First-principles data

Within r2SCAN+rVV10, the (1 0 0) surface of sulvanite Cu₃NbTe₄ (space group P-43m, no. 215) is found to have an ionization potential of 4.56 eV.
BaS₂ (barium disulfide) (space group C2/c, no. 15) was studied in HSEsol, where its calculated least direct gap equals 2.66 eV, its density equals 3.90 g/cm³ and its energy above competing phases equals -13 meV/atom. When BaS2 (C2/c) is measured, the density is 3.84 g/cm³ (YbS2 type, single crystal, X-ray density, X-ray diffraction).
Within r2SCAN+rVV10, the (1 0 1) surface of Zn₃Te₂Se (space group Cc, no. 9) is found to have a surface energy of 0.46 J/m².
Within r2SCAN+rVV10, Sc3ZrCu2 (space group P4/mmm) is found to have a net moment of 0.00 μB per atom.
Hg4CdTeSe4 (space group I-4m2) was studied in DFT-HSE06, where its calculated band gap equals 0.00 eV.
Within Boltzmann equation in r2SCAN, with Li's mass set to 1, Li₂SrSiTe₄ (space group I-42m, no. 121) (temperature: 300, mass of: Li, mass: 1.0) is found to have a mean lattice thermal conductivity at 300 K by the Boltzmann equation in r2SCAN, with one element's mass changed of 1.43 W/(m K), a lattice thermal conductivity in its best direction at 300 K by the Boltzmann equation in r2SCAN, with one element's mass changed of 1.58 W/(m K), a lattice thermal conductivity in its worst direction at 300 K by the Boltzmann equation in r2SCAN, with one element's mass changed of 1.12 W/(m K), a ratio of the best direction's lattice thermal conductivity to the worst's at 300 K by the Boltzmann equation in r2SCAN, with one element's mass changed of 1.41, a mean lattice thermal conductivity with one isotope of each element at 300 K by the Boltzmann equation in r2SCAN, with one element's mass changed of 1.47 W/(m K) and a mean width of the phonons, as a share of their frequency, at 300 K by the Boltzmann equation in r2SCAN, with one element's mass changed of 2.92 %.
NbMnCo₄ (space group F-43m, no. 216) was studied in DFT-r2SCAN, where its volume equals 12.4 Å³ per atom.
Within DFT-r2SCAN, CsNa₂BN₂ (space group I4/mmm, no. 139) is found to have a net moment of 0.00 μB per atom.
V₄AlSn (space group Cmmm, no. 65) was studied in DFT (LDA), where its energy of formation equals -0.17 eV per atom.
B-site ordered inverse spinel NFO (space group P4₁22, no. 91) (temperature: 300, grain: 20) was studied in Boltzmann equation in r2SCAN+U (remark: without scattering by spins), where its mean lattice thermal conductivity at 300 K by the Boltzmann equation in r2SCAN+U equals 26.99 W/(m K), its lattice thermal conductivity in its worst direction at 300 K by the Boltzmann equation in r2SCAN+U equals 26.32 W/(m K), its ratio of the best direction's lattice thermal conductivity to the worst's at 300 K by the Boltzmann equation in r2SCAN+U equals 1.08 and its mean lattice thermal conductivity in r2SCAN+U at 300 K in grains of 20 nm equals 5.32 W/(m K). Measurements on NiFe2O4 (Fd-3m) find a thermal conductivity of 12.3 W/(m K) (polycrystal, 93.3% dense, 300 K, laser flash diffusivity).
Within r2SCAN+rVV10, Pt₂AsSe (space group P-6m2, no. 187) is found to have a density of 12.51 g/cm³, an energy above competing phases of 275 meV/atom, a cohesive energy of 4.66 eV/atom and a states at Fermi level of 0.58 per eV per atom.
Y₂HfO₅ (space group Cmcm, no. 63) was studied in r2SCAN+rVV10, where its shear modulus equals 50 GPa and its Young's modulus equals 135 GPa.